Computed values

With DFT (r2SCAN), we obtain for a V7Co6(10-11) slab (R-3m) (slab thickness = 4.0 Å) a work function of 4.23 eV.
With BEEF-vdW, we obtain for the (110) surface of Sr3NiAu (C2/m) (12.0 Å film) a work function of 2.78 eV.
With hybrid DFT (HSE06), we obtain for a RuPt2Ni2Al5(110) slab (P4mm) (slab thickness = 6.4 Å) a work function of 4.85 eV.
Calculations on the (110) surface of Mg2Zn3Ga4 (Fmmm) (8.8 Å film) with BEEF-vdW (remark: doubtful: the cells may differ in a second way, such as a distortion that only some of them made, so their differences needn't come from the stated change) yield a work function of 4.10 eV.
With r²SCAN+SOC, we obtain for a Ti6CuTe2(10-10) slab (P-62m) (slab thickness = 18.3 Å) a work function of 3.71 eV.
Calculations on a Ge2SnTe4(110) slab (C2/m) (slab thickness = 7.7 Å) with MS1 yield a work function of 4.65 eV.
Calculations on a (100)-oriented film of SrScSn (thickness ≈ 7 Å, indices referred to the ordered cell, Zr substituted for the outermost Sc) with DFT-PBEsol yield a work function of 3.37 eV.
Calculations on an α-TiCu4(100) slab (slab thickness = 11.6 Å) with DFT (r2SCAN) yield a work function of 4.53 eV.
Calculations on a Nb3MoCN2(100) slab (Immm) (slab thickness = 4.4 Å) with WC yield a work function of 3.11 eV.
Calculations on the (001) surface of HfB (Cmcm) (11.2 Å film) with optB88-vdW yield a work function of 3.54 eV.
With DFT (r2SCAN), we obtain for a (001) film of Ni3Bi2Te2 (about 12 Å thick (on the ordered crystal's own axes)) a work function of 4.35 eV.
Calculations on the (101) surface of PdTl2 (I4/mcm) (10.9 Å film) with SG4 yield a work function of 3.81 eV.
Calculations on a TaRhAl2(110) slab (P4/mmm) (slab thickness = 4.1 Å) with DFT (r2SCAN) yield a work function of 4.33 eV.
With HSEsol, we obtain for a VNi2Ga(100) slab (I4/mmm) (slab thickness = 3.9 Å) a work function of 4.84 eV.
With r²SCAN+D3(BJ)-ATM, we obtain for a Mg3La4Sc(110) slab (P4/mmm) (slab thickness = 13.7 Å) (remark: doubtful: the cells may differ in a second way, such as a distortion that only some of them made, so their differences needn't come from the stated change) a work function of 3.03 eV.
Calculations on a Sr2Pt2InSn3(010) slab (Cm) (slab thickness = 4.4 Å) with DFT-PBEsol yield a work function of 3.72 eV.
With DFT-PBEsol, we obtain for the (100) surface of SrIrPdGa2 (P4/nmm) (6.5 Å film) a work function of 3.85 eV.
With BEEF-vdW, we obtain for a Mg7Sn(100) slab (I4/mmm) (slab thickness = 11.2 Å) a work function of 3.95 eV.
Calculations on a LiSbS(010) slab (P21/m) (slab thickness = 6.5 Å) with DFT (r2SCAN) yield a work function of 4.40 eV.
Calculations on a D024 TiPt3(0001) slab (slab thickness = 6.7 Å) with vdW-DF3-opt1 yield a work function of 5.42 eV. In the lab, TiPt3 (Pm-3m) shows a work function of 5.02 eV (single crystal, (111) face, ultraviolet photoelectron spectroscopy).
With DFT-PBEsol, we obtain for an Y3PSb2(100) slab (I4/mmm) (slab thickness = 8.4 Å) a work function of 3.81 eV.
With r²SCAN-L, we obtain for a (11-20)-oriented film of NiSn (~14 Å thick, outermost Sn replaced by Sb) a work function of 4.66 eV.
Calculations on a BaPdSn(001) slab (P213) (slab thickness = 10.6 Å) with hybrid DFT (HSE06) yield a work function of 3.29 eV.
With hybrid DFT (HSE06), we obtain for an Y4CoPd(001) slab (C2/c) (slab thickness = 7.6 Å) a work function of 2.92 eV.